Calculations on Ga<sub>2</sub>NP (space group P-6m2, #187) with PBE+D3(BJ) yield an electronic density of states near the Fermi level (within about 0.2 eV) of 0.055 states/eV per atom.

With DFT-PBEsol, we obtain for a freestanding sheet of AgC<sub>12</sub> (silver carbide) (remark: doubtful) a work function of 4.22 eV.

Calculations on Li2GeS3 (space group Cmc21) with DFT (LDA) yield an effective mass of electrons of 0.68 m₀.

Calculations on HTaO3 (space group R-3) with DFT-PBE yield a calculated density of 6.179 g/cm^3, a mean nearest-neighbor separation of 1.638 angstrom, a unit-cell parameter a of 4.979 angstrom, a c-axis length of 17.27 angstrom and a mean bond length between the H site and its 6 nearest neighbours of 2.053 angstrom.

With DFT (LDA), we obtain for LiSb<sub>2</sub>NbO<sub>6</sub> (space group P4mm, #99) a hole effective mass m<sub>h</sub>* harmonically averaged over directions of 1.021 m₀.

With MS2, we obtain for a sheet of SnNBr a calculated E<sub>g</sub>^dir of 1.627 eV.

With DFT-PBEsol, we obtain for W<sub>2</sub>GeSi<sub>3</sub> (space group C2/m, #12) (+1% uniaxial strain along [100]) an electronic density of states near the Fermi level (within about 0.4 eV) of 0.170 states/eV per atom, a total energy per atom referenced to zero strain of 1.998 meV atom⁻¹ and an axial stress under uniaxial loading (tensile positive) of 4.567 GPa.

Calculations on cubic potassium hexabromostannate (+1.5% biaxial strain in the (001) plane, other dimensions held) with MACE-MPA-0+D3(BJ) (machine-learned potential) yield a total energy per atom referenced to zero strain of 1.321 meV atom⁻¹ and an average in-plane stress (tensile positive) of 0.417 GPa.

With MACE-MPA-0 (machine-learned potential), we obtain for the La-In compound LaIn<sub>3</sub> (space group Pm-3m, #221) a polycrystalline shear modulus in the Voigt-Reuss-Hill approximation of 30.70 GPa, a polycrystalline Young's modulus (Hill) of 75.96 GPa, an elastic constant C<sub>11</sub> of 80.01 GPa, an elastic constant C<sub>12</sub> of 32.20 GPa, an elastic constant C<sub>44</sub> of 36.30 GPa and a Hill-averaged Poisson ratio of 0.237.

With PET-OMAD-S (machine-learned potential), we obtain for the Mg-Ag-Cd compound MgAg<sub>5</sub>Cd<sub>4</sub> (space group P4/mmm, #123) (-3% biaxial strain in the (110) plane) a total energy per atom referenced to zero strain of 18.09 meV atom⁻¹ and an average in-plane stress (tensile positive) of -5.827 GPa.

Calculations on Ge<sub>2</sub>BiGaTe<sub>5</sub> (space group P3m1, #156) (P3m1 order with 30% unlike pairs) with MACE-MPA-0 (machine-learned potential) (remark: doubtful: it includes the strain energy of another functional's geometry) yield an energy per atom referenced to the P3m1-ordered phase with 20% unlike pairs of 0.863 meV atom⁻¹.

With DFT (r2SCAN), we obtain for SrAl<sub>2</sub>Si<sub>2</sub> (strontium aluminum silicide) (space group P-3m1, #164) a unit-cell parameter a of 4.188 angstrom, a c-axis length of 7.443 angstrom, a calculated density of 2.905 g/cm^3 and a mean nearest-neighbor separation of 2.657 angstrom. In the lab, it shows a = 4.19, c = 7.429 Å (trigonal CaAl2Si2-type, powder XRD).